DFT results

compound; space group; case; method; remark; average volume per atom [Å³ per atom]; experiment
ordered Sn₁.₅Si₀.₅C; P3m1, no. 156; -; r2SCAN+rVV10; -; 18.8; -
TaInSr₂O₆; C2/m, no. 12; -; MACE-MPA-0 (machine-learned potential); -; 13.9; volume 13.61 Å³/atom (diffraction)
rock-salt SnS; Fm-3m; -; AM05; -; 23.7; volume 24.39 Å³/atom (diffraction)
MnTe; Fm3̄m, no. 225; -; PBEsol; not the ground state; 21.8; MnTe (P63/mmc): volume 25.20 Å³/atom (diffraction)
ZrCe; R3̄m, no. 166; (0001) plane strained biaxially by +0.5%; PBEsol; -; 24.1; -
VO2; I4/mmm; -; PBE; -; 23.7; VO2 (P21/c): volume 9.84 Å³/atom (diffraction)
SnBi₂CaO₆; R3̄, no. 148; (0001) plane strained biaxially by +0.75%; PBE+D3(BJ); -; 15.5; -
SnCdS₃; R3m, no. 160; +1.5% [11̄00] uniaxial strain; LDA; -; 20.6; -